Computed values

Ru2Co2Cu3Al7 (P4mm), external pressure of 12 GPa
functional: DFT (LDA)
remark: doubtful
largest spin moment on one atom: 0.000 μB

fcc iridium (Fm-3m)
functional: SevenNet-0 (machine-learned potential)
volume: 15 Å³ per atom
experiment: volume = 14.15 Å³/atom (diffraction)

ZrBeSi (P63/mmc), (10-10) biaxial strain, ε = -1.5%
functional: DFT-r2SCAN
energy relative to the unstrained cell: 6.571 meV/atom
mean in-plane stress, positive in tension: -4.950 GPa

HfTiNbN3 (P-3m1), ordered P-3m1 structure with 33% unlike-atom pairs
functional: DFT-r2SCAN
formation energy: -1.7 eV per atom

Te2SnO6 (P21/c)
functional: DFT-PBEsol
remark: doubtful
electron effective mass: 1.40 electron masses

chromium(III) phosphide (CrP) (P63/mmc)
functional: DFT-r2SCAN
density of states within about 0.2 eV of the Fermi level: 0.391 states/eV per atom
mean Fermi velocity: 5.827 10⁵ m/s
spin polarisation near the Fermi level: 58.77 %
largest spin moment on one atom: 2.718 μB

TlCdVO4 (Cmcm)
functional: PBE+U
volume: 16 Å³ per atom

Fe3CoB4 (Pm), +2% [001] uniaxial strain, lateral dimensions fixed
functional: DFT-PBE
mean distance to the nearest neighbour: 1.965 Å
shortest distance from B to its first shell of neighbours: 1.797 Å
longest distance from B to its first shell of neighbours: 1.805 Å

Ca2SnPbO6 (Fm-3m)
functional: DFT-PBE
formation energy: -1.7 eV per atom

MnVO3 (R-3)
functional: DFT-r2SCAN
calculated band gap: 0.4 eV

4H-SiC (P63mc), -1.2% biaxial strain in the (0001) plane
functional: HSE06@PBE
calculated band gap: 3.1 eV
experiment: unstrained SiC (4H, P63mc): band gap = 3.26 eV (indirect)

BaZrSb6 (C2/m)
functional: RPBE
density of states within about 0.2 eV of the Fermi level: 0.280 states/eV per atom

ZrBr4 (P2/c), -3% biaxial strain in the (001) plane
functional: GLLB-SC
electron effective mass: 2.68 electron masses

Hf2ZrTiO8 (Pm), uniaxial [010] strain of +0.8%
functional: DFT-PBEsol
calculated smallest direct gap: 3.033 eV

GeSi5 (P3m1), at 2 GPa
functional: PET-MAD-S 1.6 (machine-learned potential)
volume: 20 Å³ per atom

VRuSi (F-43m)
functional: DFT-PBEsol
formation energy: -0.2 eV per atom

h-MgO (P63/mmc), -0.8% biaxial strain in the (11-20) plane
functional: PET-OMat-S (machine-learned potential)
volume: 11 Å³ per atom
experiment: unstrained MgO (Fm-3m): volume = 9.34 Å³/atom (300 K, diffraction)

Mn2Pt2GaBi (R3m), FM
functional: DFT-PBE
calculated band gap: 0.0 eV

BaPt2S3 (P41212), (001) biaxial strain, ε = -1.6%
functional: HSE06@PBE
calculated band gap: 1.9 eV

AsSbSTe2, sheet
functional: DFT-PBE
lattice constant a: 4.057 Å
mean distance to the nearest neighbour: 2.864 Å
height between the outermost atoms: 6.670 Å
shortest distance from Sb to its first shell of neighbours: 2.902 Å
longest distance from Sb to its first shell of neighbours: 2.965 Å

ScTiN2 (P-3m1)
functional: DFT-PBEsol
formation energy: -2.0 eV per atom

InGaAl5As7 (Cm)
functional: PET-OMat-S (machine-learned potential)
shear modulus (Hill average): 36.83 GPa
Young's modulus (Hill average): 92.40 GPa

B3 zinc monoxide, (110) biaxial strain, ε = -3%
functional: WC
volume: 11 Å³ per atom
experiment: unstrained ZnO (P63mc): volume = 11.90 Å³/atom (293 K, diffraction)

Mo3ReS8 (Pmm2)
functional: GFN1-xTB (tight binding)
remark: doubtful: it relaxed to a cell whose proportions differ from the given one's by over 8%
density of states within about 0.4 eV of the Fermi level: 0.273 states/eV per atom